Q: What does r²SCAN give for Sr4Zr3Ti3O16(11-1) surface [#5]?
A: The surface energy is 1.3 J/m2.

Q: What does r²SCAN give for ScAlGe3O9 [#2]?
A: The net magnetic moment is 0.0 μB/atom.

Task: estimate the r²SCAN result for TaMn2 [#227].
Answer: net magnetic moment 0.0 μB/atom

Task: estimate the r²SCAN result for the (100) surface of SrPdSi [P213].
Answer: work function 3.2 eV

Task: estimate the r2SCAN+rVV10 result for NiSi3(001) surface [#11] (no spin).
Answer: work function 4.6 eV

Task: estimate the HSE06 result for Cs3LaH6 [#225].
Answer: net magnetic moment 0.0 μB/atom

Task: estimate the r2SCAN+rVV10 result for NaLa2Ti6Bi10 [Fmmm] (remark: the magnetic order is undecided).
Answer: largest atomic moment 0.07 μB, magnetisation 0.01 T, size of the spin polarisation at Fermi level 8 % and lead of parallel spins over the best other order 1.9 meV per magnetic atom

Q: What does r²SCAN give for UZrN2 [#166]?
A: The formation energy is -1.8 eV/atom.

Task: estimate the r2SCAN+rVV10 result for Au2Sc3Ta2N4 [#164] (no spin).
Answer: calculated band gap 0.0 eV

Task: estimate the r2SCAN+rVV10 result for La9C56 [C2/m].
Answer: formation energy -0.1 eV/atom

Q: What does HSE06 give for KNb3O8 [Cmcm]?
A: The calculated band gap is 4.1 eV.
When it is measured, the optical gap is 3.7 eV (at an unstated temperature, on a powder).

Q: What does r2SCANh give for ErB3C3 [#189]?
A: The formation energy is -0.4 eV/atom.

Task: estimate the r2SCAN+rVV10 result for Rb2LaThO3N [#57].
Answer: formation energy -2.5 eV/atom

Q: What does r2SCAN+U give for Ba4La2Fe3GaO12F2 [Pmma]?
A: The volume is 14 Å³/atom.

Q: What does r²SCAN give for Cr2Mn2SiB4 [#71]?
A: The bulk modulus is 262 GPa.

Q: What does r2SCAN+rVV10 give for Pd12GaTe20Cl3(0001) surface [#164]?
A: The surface energy is 0.1 J/m2.